Simulation summary

| compound | space group | system | theory | result | observed |
|---|---|---|---|---|---|
| SnHgTl<sub>2</sub>Te<sub>4</sub> | I-42m | - | r2SCAN+rVV10 | volume 32.5 Å3/atom | volume = 31.54 Å³/atom (175 K, diffraction) |
| Ba$_2$In$_2$BrF$_3$ | #63 | - | DFT-r2SCAN | magnetic moment 0.00 μB per atom | - |
| Cs$_2$SnTe$_4$ | #62 | (011) surface | r2SCAN+rVV10 | surface energy per unit area 0.31 J m-2 | - |
| TiO2 | Pbcn | - | DFT-HSE06 | formation energy per atom -3.18 eV atom⁻¹ | TiO2 (phase not stated): formation enthalpy = -939.7 kJ/mol (298.15 K) |
| Cu2ZnMn5Te8 | P-4m2 | - | DFT-r2SCAN | volume 29.3 Å3/atom | - |
| Rb$_6$PdGe$_4$Cl$_{24}$ | #12 | - | DFT-r2SCAN | formation energy per atom -1.46 eV atom⁻¹ | - |
| HgIn$_2$O$_2$IBr$_2$ | #2 | - | r2SCAN+rVV10 with the gap of HSE06, with independent particles | extinction coefficient κ of the film at a wavelength of 193 nm 0.82; film refractive index at 193 nm 1.77 | - |
| Ti3Ru2OsP3 | Amm2 | (140) surface | r2SCAN+rVV10 | surface energy per unit area 2.20 J m-2 | - |
| Mg$_{16}$Ni$_{21}$O$_{40}$ | #12 | - | r2SCAN+U | volume 9.4 Å3/atom | - |
| LaZnSiH | #129 | - | DFT-HSE06 | formation energy per atom -0.65 eV atom⁻¹ | - |
| MnAl$_3$Sb$_3$Se | #160 | start: HSE06 | G0W0 from HSE06 | E$_g$ (G0W0/HSE06) 2.07 eV; G0W0/HSE06 lowest spin-allowed direct bandgap 2.12 eV; energy separation between spin-up and spin-down conduction band minima from one-shot GW on HSE06 0.00 eV; splitting between majority- and minority-spin valence band edges in HSE06-based G0W0 0.00 eV | - |
| Ra$_2$Pb | #62 | (201) surface | DFT-r2SCAN | workfunction 2.66 eV | - |
| gallium monophosphide (GaP) | #8 | carriers: holes, per-atom: 0.05 | DFT-r2SCAN | superconducting critical temperature T$_c$ at a hole concentration of 0.05 per atom in r2SCAN 0.4 K; r2SCAN superconducting transition temperature from anisotropic theory with 0.05 holes per atom 0.4 K; electron-phonon coupling strength calculated with r2SCAN at a hole concentration of 0.05 per atom 0.36; ω$_{log}$ (r2SCAN, 0.05 holes/atom) 18.2 meV | - |
| magnesium wolframate (MgWO$_4$) | #215 | - | r2SCAN+U | formation energy per atom -2.45 eV atom⁻¹ | MgWO4 (monoclinic, P2/c): formation enthalpy = -1533.9 kJ/mol (298 K) |
| cristobalite-type BPO4 | I-4 | temperature: 300 | DFT-HSE06 | HSE06 BTE lattice thermal conductivity κ$_L$ in the best-conducting direction at room temperature 52.59 W/m-K; mean lattice contribution to the thermal conductivity at room temperature with all elements monoisotopic (Boltzmann equation, HSE06) 49.81 W/m-K; fractional four-phonon scattering rate Γ$_4$/Γ$_{tot}$ of heat-carrying phonons at room temperature from the HSE06 Boltzmann transport equation (BTE) 10.0 %; mean free path above which phonons carry half of the heat at room temperature (Boltzmann transport, HSE06) 44.3 nm; lattice thermal conductivity along the a axis at room temperature from the Boltzmann transport equation with HSE06 52.59 W/m-K; b-axis lattice thermal conductivity at room temperature (HSE06, phonon BTE) 52.59 W/m-K | - |
| Ge$_3$As$_2$P | #12 | - | DFT-HSE06 | theoretical E$_g$ 0.85 eV | - |